Formula & Space group & System & experimental value & Functional & Remark & Highest phonon wavenumber at q = 0 (without LO–TO splitting) [cm⁻¹] \\
\hline
trigonal beryllium selenide & #164 & - & BeSe (F-43m): highest zone-centre phonon = 501 cm⁻¹ (film, Raman scattering) & SevenNet-l3i5+D3(BJ) (machine-learned potential) & without LO-TO splitting & 531 \\
cubic rubidium orthovanadate & #215 & - & - & PBEsol & without LO-TO splitting & 804 \\
trigonal CsKTiF6 & #149 & - & - & r2SCAN & without LO-TO splitting & 591 \\
tetragonal In4NPSbAs & #82 & - & - & PBEsol & without LO-TO splitting & 477 \\
rhombohedral AuLaO2 & #166 & - & - & WC & without LO-TO splitting & 630 \\
tetragonal SrLaRu2Sn2 & #99 & - & - & MACE-MPA-0 (machine-learned potential) & without LO-TO splitting & 183 \\
tetragonal Na6S2Se & #139 & - & - & PBEsol & without LO-TO splitting & 257 \\
hexagonal CaAgP & #194 & - & - & r2SCAN & without LO-TO splitting & 263 \\
HfCuIn & P63mc & - & - & r2SCAN & without LO-TO splitting & 213 \\
tetragonal SrCuGe3 & #107 & - & - & MACE-MPA-0 (machine-learned potential) & without LO-TO splitting & 178 \\
rhombohedral KTlI2 & #160 & - & - & PET-OMat-S (machine-learned potential) & without LO-TO splitting & 101 \\
hexagonal Zr2Se & #194 & - & - & PBEsol & without LO-TO splitting & 248 \\
beta-yttrium pyrosilicate & - & +0.75% biaxial strain in the (100) plane & - & PBEsol & without LO-TO splitting & 1059 \\
trigonal Ca2OsO6 & #147 & - & - & PBEsol & without LO-TO splitting & 805 \\
TiPdIrAu & I-4m2 & - & - & PBEsol & without LO-TO splitting & 220 \\
Nb2SiSb3 & P-4m2 & - & - & SevenNet-l3i5 (machine-learned potential) & without LO-TO splitting & 290 \\
monoclinic YCuSe2 & #10 & - & - & r2SCAN & without LO-TO splitting & 217 \\
In4AsPBi2 & I-4 & +1.5% biaxial strain in the (001) plane & - & N12 & without LO-TO splitting & 285 \\
SrGa4Se7 & C2/c & - & - & PBEsol & without LO-TO splitting & 284 \\
rhombohedral KRhF6 & #148 & - & - & SevenNet-l3i5 (machine-learned potential) & without LO-TO splitting & 576 \\
cubic Zr2CrAu & #225 & on the lattice of Zr2MoAu & - & PBEsol & without LO-TO splitting & 181 \\
Sb2Te3 & I41md & - & Sb2Te3 (rhombohedral, R-3m): highest zone-centre phonon = 165 cm⁻¹ (Raman spectroscopy) & PET-OMat-S (machine-learned potential) & without LO-TO splitting & 154 \\
tetragonal AgCu2Ga & #123 & on the lattice of RhCu2Ga & - & MACE-MPA-0 (machine-learned potential) & without LO-TO splitting & 241 \\
Zr2Ti2GeSi & P4mm & - & - & SOGGA & without LO-TO splitting & 353 \\